DFT results

formula; symmetry; system; method; remark; result; lab value
Pb4Sn3S6Se; Cm, monoclinic; +1% axial strain in the [010] direction; SG4; doubtful: the k-points may have missed a band edge, or a crossing of bands; calculated band gap 0.3 eV; -
Ta2SiGe; Pmc21, orthorhombic; -; DFT-PBEsol; -; volume 16 Å³/atom; -
TaS (tantalum sulfide); I41md, tetragonal; -; hybrid DFT (HSE06); -; calculated band gap 0.0 eV; -
Rb2NbBr6 (rubidium niobium bromide); Fm-3m, cubic; -; PET-MAD-S 1.6 (machine-learned potential); -; volume 33 Å³/atom; -
MoCo4Al5 intermetallic; P4/mmm, tetragonal; -; DFT (r2SCAN); -; bulk modulus 195 GPa; -
Lu4AuCu2Ga intermetallic; R-3m, rhombohedral; -; HSEsol; -; volume 20 Å³/atom; -
Ti2Pd7 intermetallic; C2/m, monoclinic; -; MACE-MPA-0 (machine-learned potential); -; volume 16 Å³/atom; -
Co2B (cobalt boride); Fddd, orthorhombic; -; DFT-PBEsol; -; "density of states within about 0.4 eV of the Fermi level 1.012 states/eV per atom; spin polarisation near the Fermi level -42.31 %; largest spin moment on one atom 0.992 μB; energy relative to the I4/mcm structure 5.23 meV/atom"; Co2B (I4/mcm): ordered moment = 0.764 μB (for Co, saturation magnetization)
TaPtS2Te2; P2/m, monoclinic; -; rev-vdW-DF2; -; "density 8.324 g/cm³; mean distance to the nearest neighbour 2.554 Å; lattice constant a 6.110 Å; lattice constant b 3.472 Å; lattice constant c 6.802 Å; β of the conventional cell 106.0 °"; -
Mo2NbGe2; P4/mbm; -; DFT-PBEsol; -; formation energy -0.1 eV/atom; -
rock-salt ZnO; Fm-3m, cubic; uniaxial [001] strain of +1.5%, laterally clamped; LDA+U; -; calculated smallest direct gap 3.116 eV; unstrained ZnO (P63mc): band gap = 3.2 eV (300 K)
Rb2CaMgSb2; I4mm; -; hybrid DFT (HSE06); -; formation energy -0.8 eV/atom; -
MgZnSc4Se8 (magnesium zinc scandium selenide); F-43m, cubic; -; DFT-PBEsol; -; volume 24 Å³/atom; -
CsY2TlS4; P-6m2; -; SG4; -; elastic Debye temperature 255.9 K; -
La2ScAlO6; I4/m; -; MACE-MPA-0 (machine-learned potential); -; formation energy -3.5 eV/atom; -
NiSi (nickel silicide); Pmmn, orthorhombic; shear strain of +3.6% between the [010] and [100] directions; hybrid DFT (HSE06); -; calculated band gap 0.0 eV; unstrained NiSi (Pnma): band gap = 0 eV (metallic, no gap)
SrAl6 intermetallic; P4/mmm, tetragonal; fixed SrGa6 cell; DFT-PBEsol; -; density of states within about 0.2 eV of the Fermi level 0.344 states/eV per atom; -
TaPtGe; Pnma; -; DFT-PBEsol; -; volume 16 Å³/atom; -
Ti2Ni3Cu3 intermetallic; R32, rhombohedral; -; DFT-PBEsol; -; formation energy -0.3 eV/atom; -
HNiOF; R3m, rhombohedral; spin arrangement: tetrahedral; DFT-PBEsol; -; net magnetic moment 0.0 μB/atom; -
MnCdNi2 intermetallic; I4/mmm, tetragonal; -; DFT-PBEsol; -; bulk modulus 155 GPa; -
Li2TaO3; C2/m; C2/m order; DFT (LDA); doubtful: it includes the strain energy of another functional's geometry; formation energy -2.8 eV/atom; -
CoNi7B4 (cobalt nickel boride); Cmm2, orthorhombic; -; DFT (r2SCAN); -; formation energy -0.3 eV/atom; -
AuSbAs; P213, cubic; at 4 GPa; DFT-PBEsol; doubtful; "refractive index at 589 nm 3.876; extinction coefficient at 589 nm 3.909"; -